Within TPSS, TiMoNiAl5 (Pmm2, No. 25) (remark: doubtful: it includes the strain energy of another functional's geometry) is found to have a formation energy of -0.35 eV per atom.
Pb2ZrO2Se2 (I4/mmm) was studied in r2SCAN, where its C13 equals 34.72 GPa, its C33 equals 106.1 GPa, its C44 equals 30.20 GPa, its Poisson's ratio (Voigt–Reuss–Hill average) equals 0.262, its polycrystalline longitudinal sound velocity equals 4.326 km s⁻¹ and its shear sound speed (polycrystalline) equals 2.458 km s⁻¹.
NaTlAs (C2/m, No. 12) was studied in r2SCAN, where its D(E) averaged from about 0.2 eV below to about 0.2 eV above E_F equals 0.336 states/eV per atom.
Within r2SCAN+rVV10, HfZr2S3Se3 (Cm, No. 8) is found to have a calculated bandgap energy of 0.92 eV.
Within LDA, Ga6IrTeSe (P-62m, No. 189) (remark: doubtful) is found to have a D(E) averaged from about 0.4 eV below to about 0.4 eV above E_F of 0.324 states/eV per atom.
Within MACE-MPA-0 (machine-learned potential), strontium zinc oxide (R-3m, No. 166) (under biaxial strain of +1% in the (10-10) plane) is found to have a cell volume per atom of 19.6 A^3/atom. Experimentally, unstrained SrZnO2 (Pnma) has a volume of 13.90 Å³/atom (diffraction).
Pd3Al (I4/mmm, No. 139) was studied in r2SCAN, where its formation energy equals -0.62 eV per atom.
Within PBEsol, SrCu3Si4O12 (Im-3, No. 204) is found to have a shear sound speed (polycrystalline) of 5.446 km s⁻¹ and a Debye temperature from elastic constants of 878.0 K.
Within PET-OMat-S (machine-learned potential), ZrW2MoSi4 (C2/m, No. 12) is found to have a formation energy of -0.02 eV per atom.
NbWMoS6 (P3m1, No. 156) was studied in GFN1-xTB (tight binding) (remark: doubtful: it relaxed to a cell whose proportions differ from the given one's by over 8%), where its D(E) averaged from about 0.2 eV below to about 0.2 eV above E_F equals 0.496 states/eV per atom.
Within HSE06, Mg2Ga2O5 (P63/mmc, No. 194) (in the unit cell of Mg2In2O5) is found to have a calculated direct band gap of 2.893 eV, a hole effective mass (harmonic mean over directions) of 2.873 m_0 and a median energy of optical excitations of 8.935 eV.
Within SCAN, NaGeBiTe3 (P3m1) (+1% uniaxial strain along [0001]) is found to have an average electron effective mass of 0.18 m_0.
SrPd4O8 (R-3m, No. 166) (under biaxial strain of -3% in the (0001) plane) was studied in AM05 (remark: doubtful: the average over energy may be far from the value at the Fermi level itself, and can even change the other way), where its D(E) averaged from about 0.4 eV below to about 0.4 eV above E_F equals 0.848 states/eV per atom.
Ta2Ru4CoNi (P4/mmm, No. 123) (under uniaxial strain of -3% in the [001] direction, other dimensions fixed) was studied in r2SCAN, where its calculated bandgap energy equals 0.00 eV.
Within HSE06, CrAlF6 (P4/mmm, No. 123) (ordered P4/mmm structure with 33% unlike-atom pairs) is found to have a net spin moment of 0.38 μB/atom.
ordered Sn0.1875Ge0.75Si0.0625 (R3m, No. 160) was studied in optPBE-vdW (remark: doubtful: it includes the strain energy of another functional's geometry), where its formation energy equals 0.06 eV per atom.